Calculated properties

vdW-DF3-opt2 run on Ga7AlAsSb7 (R3m) finished: calculated gap between filled and empty levels = 0.000 eV
LDA run on K2NaZnF6 (I4/m), Sr(K) center, 1/6 substitution finished: density of states within about 0.4 eV of the Fermi level = 0.611 states/eV per atom
N12-SX run on Ta2Cr2O11 (R-3m), isolated sheet, 1 monolayer finished: calculated smallest direct gap = 3.278 eV
GGA-PBEsol run on Ba2GeBi5 (I4mm), neutral Ge vacancy, 32-atom cell finished: density of states within about 0.4 eV of the Fermi level = 0.515 states/eV per atom
rSCAN run on La2ScAlO6 (R-3) finished: calculated band gap = 5.2 eV
r²SCAN run on PtCu5 (Cm), Va(Cu) (q = 0) center (site 4 of 5), simulation box of 36 atoms finished: mean outward shift of the defect site's first shell of neighbours = -0.025 Å, largest shift of a host atom = 0.096 Å
HSE run on Cs2CaCl2I2 (I4/mmm), (100) face, film 5.4 angstroms in thickness finished: electron affinity = 1.4 eV
MS0 run on Y3Sn7 (Cmmm), (100) surface, 8.7 Å film finished: work function = 3.9 eV
GGA-PBEsol run on SmZn2Al2 (I4/mmm) (remark: not the ground state) finished: lattice constant a = 4.148 Å, lattice constant c = 10.93 Å, density = 5.920 g/cm³, mean distance to the nearest neighbour = 2.632 Å, shortest distance between two atoms = 2.423 Å
HSEsol run on Ca2CdO3, (001)-cut slab, film thickness ~10 Å, {110}-oriented with respect to the parent cubic axes finished: electron affinity = 1.6 eV
LDA run on Fr3IrF6 (Fm-3m), Va(Fr) (q = 0) center (12-fold site), 40-atom host supercell, chemical potentials taken from the elemental phases (remark: doubtful: it includes the strain energy of another functional's geometry) finished: formation energy = 2.6 eV
MACE-MPA-0 (machine-learned potential) run on HfTi4C2N3 (R3m), Sn(Ti) center (site 3 of 4), 1/16 substitution finished: substitution energy = 5.9 eV
v2-sregTM run on Hf6O (R-3), H(i) (q = 0) center, simulation box of 28 atoms finished: density of states within about 0.4 eV of the Fermi level = 0.592 states/eV per atom
r²SCAN run on IrF4 (Fdd2), (010) surface, 9.5 Å film finished: net magnetic moment = 0.4 μB/atom
TASK run on AsNbO4 (P21), Va(As) (q = 0) center, simulation box of 24 atoms finished: net spin moment of the cell = 1 μB, largest spin moment on one atom = 0.271 μB
LDA run on Mn2SnS6 (C2/m), isolated sheet, 2L finished: largest spin moment on one atom = 2.826 μB
BEEF-vdW run on CaZr5N6 (C2/m), (010) face, film 14.6 angstroms in thickness finished: density of states within about 0.2 eV of the Fermi level = 0.352 states/eV per atom
LDA run on GeAsSe (C2/m), sheet, 3 layers finished: ionization energy = 4.6 eV
LDA run on RbKMgSnTe4 (I222) finished: hole mass (harmonic mean over directions) = 0.604 m_e, energy of mixing from K2MgSnTe4 and Rb2MgSnTe4 in the I-42m structure = 2.343 meV/atom
HSE run on MgLa2Cu3Zn4 (P-4m2), neutral Cu vacancy (8-fold site), 30-atom cell (remark: doubtful: the cells may differ in a second way, such as a distortion that only some of them made, so their differences needn't come from the stated change) finished: density of states within about 0.4 eV of the Fermi level = 0.587 states/eV per atom
r²SCAN run on Cs3H2Br (P-3m1), Va(Cs) (q = 0) center (next to 6 H), 24-atom host supercell, chemical potentials taken from the elemental phases finished: formation energy = 3.2 eV
GGA-PBEsol run on ordered Ge0.6875Si0.3125 (Cm) finished: calculated widest gap near the Fermi level = 0.374 eV, calculated gap between filled and empty levels = 0.374 eV
r²SCAN run on SrB2C2 (P4/mbm), (100) face, film 13.5 angstroms in thickness finished: surface energy = 1.9 J/m2
r²SCAN run on H2NiC2N4 (Pnnm) finished: lattice constant a = 6.503 Å, lattice constant b = 8.607 Å, lattice constant c = 3.237 Å; vs experiment: a = 6.457, b = 8.768, c = 3.23 Å (293 K, diffraction, on the paper's own axes)
GGA-PBEsol run on ordered Zn0.375Cd0.625Te (P1) finished: energy of mixing from ZnTe and CdTe in the I4/m structure = 9.082 meV/atom, hole mass (harmonic mean over directions) = 0.278 m_e
LDA run on HfNiGe (F-43m) finished: mean electron effective mass = 0.60 m_e
r²SCAN run on RuPdSi4 (R-3m), N(i) (q = 0) center, 24-atom host supercell, chemical potentials taken from the elemental phases finished: formation energy = 0.0 eV
r²SCAN run on FeCo4Ir7 (P2/m) finished: net magnetic moment = 0.9 μB/atom
r²SCAN run on FeIr5In4 (P4/mmm), (110) surface, 8.5 Å film finished: calculated band gap = 0.0 eV
HSE run on Fr2NiCl6 (Fm-3m), (110) face, film 14.5 angstroms in thickness finished: mean distance to the nearest neighbour = 2.541 Å, distance between the film's outermost nuclei = 14.13 Å, shortest distance between two atoms = 2.207 Å
HSE run on ZnB2C8N8, Va(C) (q = 0) center (site 2 of 2) in a sheet, simulation box of 19 atoms (remark: doubtful) finished: ionization energy = 9.6 eV
r2SCAN+D3(BJ)-ATM run on B-Nb2O5, Li(Nb) center, 1/8 substitution finished: net spin moment of the cell = 4 μB, largest spin moment on one atom = 1.380 μB